Q: What does DFT (PBE) give for O2 Pb1 S1 Ti1 (space group #123)?
A: The energy of formation is -1.7 eV per atom.

Task: estimate the DFT (PBEsol) result for Al1 As1 Ga2 P2 (space group #156) (under an applied pressure of 6 GPa).
Answer: static permittivity 12

Task: estimate the DFT (PBE) result for Mo1 Ti1 (space group #65) (under an applied pressure of 16 GPa).
Answer: longest distance from Ti to its first shell of neighbours 3.095 Å and change in volume -7.520 %

Q: What does DFT (PBE) give for Cd1 Mg1 Te3 Zn1 (space group #156) ((0001)-plane biaxial strain: +0.5%)?
A: The hole mass (harmonic mean over directions) is 0.226 m_e, the energy relative to the unstrained cell is 0.350 meV/atom and the mean in-plane stress, positive in tension is 0.336 GPa.

Q: What does PET-MAD-S 1.6+D3(BJ) (machine-learned potential) give for AlGa3O6 (space group Cm) (-0.75% biaxial strain in the (001) plane)?
A: The volume is 10 Å³ per atom.

Q: What does DFT (PBE) give for MgZn5O6 (space group Cm) (-2.4% biaxial strain in the (001) plane)?
A: The hole mass (harmonic mean over directions) is 0.578 m_e, the energy relative to the unstrained cell is 9.812 meV/atom and the mean in-plane stress, positive in tension is -5.241 GPa.

Q: What does PET-OMat-S (machine-learned potential) give for Ag7 Cd1 (space group #65) ((010)-plane biaxial strain: -2%)?
A: The energy relative to the unstrained cell is 3.543 meV/atom and the mean in-plane stress, positive in tension is -1.557 GPa.

Task: estimate the PET-MAD-S 1.6 (machine-learned potential) result for CsSnBr2I (space group Amm2) (+1% uniaxial strain along [001]).
Answer: energy relative to the unstrained cell 0.314 meV/atom and uniaxial stress, positive in tension 0.236 GPa

Task: estimate the PET-OMAD-S (machine-learned potential) result for C1 Hf1 N2 Zr2 (space group #156) ([0001] axis strained uniaxially by -2.4%).
Answer: volume 12 Å³ per atom

Q: What does HSE06 hybrid DFT give for Hf1 O2 (space group #136) (lattice parameters set to RuO₂ values)?
A: The theoretical smallest direct gap is 6.278 eV.
Experiment gives unstrained Hf1 O2 (monoclinic, P21/c) a smallest direct gap of 5.61 eV (powder, 300 K, diffuse reflectance).

Task: estimate the r2SCAN meta-GGA result for Ge1 Ru4 Si3 (space group #146) ([0001] axis strained uniaxially by +1.2%).
Answer: lattice constant a 6.667 Å, lattice constant c 8.392 Å, density 8.653 g/cm³, mean distance to the nearest neighbour 2.398 Å, shortest distance from Si to its first shell of neighbours 2.385 Å and longest distance from Si to its first shell of neighbours 3.017 Å

Q: What does DFT (PBEsol) give for L12 Ni₃Mn (space group #221) (remark: without LO-TO splitting)?
A: The top optical phonon is 299 cm⁻¹.

Q: What does DFT (PBE) give for Hf1 Se8 Ti1 Zr2 (space group #111)?
A: The energy of formation is -1.0 eV per atom.

Task: estimate the SevenNet-l3i5 (machine-learned potential) result for tetragonal GeS2 (space group I-42d).
Answer: lowest optical phonon at the zone centre (negative if imaginary) 76.57 cm⁻¹

Task: estimate the DFT-LDA result for MgPbZn4S6 (space group R3m).
Answer: volume 21 Å³ per atom

Task: estimate the r2SCAN meta-GGA result for Al1 Cu4 Ga3 O8 (space group #164) (remark: doubtful: it includes the strain energy of another functional's geometry).
Answer: energy of formation -1.7 eV per atom

Q: What does PET-OMAD-S (machine-learned potential) give for Ge2 Hf1 Sn1 (space group #160)?
A: The lowest optical phonon at the zone centre (negative if imaginary) is -65.69 cm⁻¹.

Task: estimate the CHGNet 0.3.0 (machine-learned potential) result for WC-type MoP (shear strain of +1.12% between the [1-100] and [11-20] directions) (remark: without LO-TO splitting).
Answer: top optical phonon 268 cm⁻¹
When unstrained MoP (P-6m2) is measured, the highest zone-centre phonon is 409 cm⁻¹ (single crystal, Raman at room temperature).

Task: estimate the HSEsol result for S5 Ta1 V1 (space group #25).
Answer: theoretical smallest direct gap 1.288 eV

Task: estimate the rVV10 result for ZnWO4 (space group P2/c).
Answer: bulk modulus 145 GPa
When it is measured, the bulk modulus is 145 GPa (wolframite, powder, high-pressure x-ray diffraction).

Task: estimate the DFT (PBE) result for V3C2F (space group P-4m2) (on the lattice of Ti3C2F).
Answer: density of states within about 0.2 eV of the Fermi level 0.945 states/eV per atom, spin polarisation near the Fermi level 49.65 % and largest spin moment on one atom 0.911 μB

Q: What does MACE-MPA-0 (machine-learned potential) give for Ag1 Al2 Co1 (space group #123) (remark: not the ground state)?
A: The elastic constant C44 is 83.73 GPa, the Poisson's ratio (Hill average) is 0.332, the longitudinal speed of sound in a polycrystal is 5.602 km/s, the transverse speed of sound in a polycrystal is 2.810 km/s and the elastic Debye temperature is 389.5 K.

Q: What does PBE+D3(BJ) give for a freestanding sheet of Sb2 Te3 (both in-plane lattice constants changed by -0.5%)?
A: The ionization potential is 4.9 eV.

Q: What does DFT (PBE) give for As2 Cd1 Pb1 (space group #115) (under an applied pressure of 8 GPa)?
A: The volume is 27 Å³ per atom.